DFT results

compound	space group	system	expt.	method	remark	result
MoN2Sr	P4/nmm, no. 129	at p = 20 GPa	-	DFT-PBEsol	-	cell volume per atom 13.2 Å3/atom
AlLiO6Sn2	P4/mmm, no. 123	-	-	SevenNet-0 (machine-learned potential)	-	cell volume per atom 12.9 Å3/atom
alpha-quartz SiO2	P3221	at 20 GPa	SiO2 (P3121) at ambient pressure: volume 12.62 Å³/atom (diffraction)	CHGNet 0.3.0+D3(BJ) (machine-learned potential)	-	cell volume per atom 9.3 Å3/atom
tetragonal O3PbTi	P4mm, no. 99	ε = +1.6% along [110], all other strain components zero	-	DFT-PBEsol	doubtful	CBM effective mass 0.82 mₑ
wurtzite SZn	-	-	volume 19.81 Å³/atom (diffraction)	PET-OMat-S+D3(BJ) (machine-learned potential)	-	cell volume per atom 19.5 Å3/atom
Hf2WMoN4	C2/m	+2.4% uniaxial strain along [010]	-	DFT-PBEsol	-	D(E) averaged from about 0.2 eV below to about 0.2 eV above EF 0.258 states/eV per atom; strain energy Es 7.802 meV/atom; axial stress under uniaxial loading (tensile positive) 9.716 GPa
Nb4AsP3	C2	-0.8% biaxial strain in the (001) plane	-	DFT-PBEsol	doubtful	D(E) averaged from about 0.2 eV below to about 0.2 eV above EF 0.107 states/eV per atom
BN	P-6m2, no. 187	at p = 2 GPa	BN (F-43m) at ambient pressure: volume 5.91 Å³/atom (diffraction)	vdW-DF-cx	-	cell volume per atom 8.3 Å3/atom
GeO8TiZr2	I-4, no. 82	using the HfZr2TiO8 cell parameters	-	DFT-PBEsol	-	harmonic average of the effective mass of holes over crystal directions 2.250 mₑ
Ge2Pd3PtSi2	Pm, no. 6	-	-	DFT-PBEsol	-	minimum first-shell distance around Ge 2.471 Å; longest Ge bond length in the first coordination shell 2.890 Å
CaGeMg	F-43m, no. 216	-	-	SevenNet-0 (machine-learned potential)	-	minimum optical phonon frequency ω_min at the Γ point (imaginary modes negative) 180.5 cm⁻¹
SnWO5	Cm	at 10 GPa	-	DFT-PBEsol	doubtful	CBM effective mass 1.32 mₑ
GeNi3PdSi3	Pm, no. 6	-	-	BLYP	-	D(E) averaged from about 0.2 eV below to about 0.2 eV above EF 0.335 states/eV per atom
FePt	P-6m2, no. 187	-	FePt (P4/mmm): ordered moment 2.8 μB (for Fe)	PW91	-	D(E) averaged from about 0.2 eV below to about 0.2 eV above EF 0.899 states/eV per atom; ⟨vF⟩ 3.633 10⁵ m/s; spin polarisation near the Fermi level -60.14 %; largest local magnetic moment (spin contribution) 2.917 μ_B
MoS2Se2W	-	two-dimensional crystal, uniaxially strained by +1.6% along a shortest lattice vector	-	PET-MAD-S 1.6+D3(BJ) (machine-learned potential)	-	minimum optical phonon frequency ω_min at the Γ point (imaginary modes negative) 119.0 cm⁻¹
C2LaNb	P4/mmm, no. 123	-	-	DFT-r2SCAN	without LO-TO splitting	highest Γ-point phonon frequency 578 cm⁻¹